Computed values

| Crystal | Space group | Method | Calculated band gap [eV] | observed |
|---|---|---|---|---|
| Ba₂ZnS₃ | No. 62 | evGW@r2SCAN | 3.55 | band gap = 3.18 eV (powder, optical absorption spectrum) |